Simulation summary

trigonal In7GaSe4S4 (P3m1, No. 156), at 0.5 GPa
functional: r2SCAN+D3(BJ)
hole effective mass m_h* harmonically averaged over directions: 0.311 m_e

MnSn (C2/m)
functional: r²SCAN
v_L (polycrystal): 3.767 km s⁻¹
polycrystalline transverse sound velocity: 2.335 km s⁻¹
elastic Debye temperature θ_D: 282.8 K

trigonal Eu2Ni3 (P-3m1, No. 164)
functional: SevenNet-l3i5 (machine-learned potential)
remark: doubtful: it relaxed to a cell whose proportions differ from the given one's by over 8%
C11: 128.5 GPa
C12: 58.23 GPa
C13: 0.23 GPa
C33: 1.34 GPa
C44: 0.25 GPa

HgSnGePAs (Pm)
functional: GGA-PBEsol
calculated electronic band gap: 0.00 eV

fct CoPt, -0.5% uniaxial strain along [001]
functional: r²SCAN
DOS near E_F (about ±0.2 eV): 0.761 states/eV per atom
⟨v_F⟩: 4.472 10⁵ m/s
spin polarization ratio near the Fermi energy: -61.50 %
maximum site-projected spin moment: 2.164 μB
strain energy: 0.275 meV per atom
uniaxial normal stress (compression negative): -1.224 GPa
experiment: CoPt (P4/mmm): ordered moment 1.7 μB (for Co, on a powder)

Sn4SO7 (R3)
functional: GGA-PBEsol
strong-absorption edge at α = 10 × 10⁴ cm⁻¹: 2.695 eV
reflectance at 589 nm: 21.14 %
589 nm refractive index: 2.659
extinction coefficient k at 589 nm: 0.315
193 nm refractive index: 2.352
extinction coefficient k at 193 nm: 1.005

tetragonal CdZnGeSe4 (I-4, No. 82), -3% biaxial strain in the (001) plane
functional: HSE
strain perpendicular to the (001) plane: 3.091 %

monoclinic La3Cu2Zn4 (C2/m, No. 12)
functional: PET-MAD-S 1.6 (machine-learned potential)
V/N: 21.9 Å^3/atom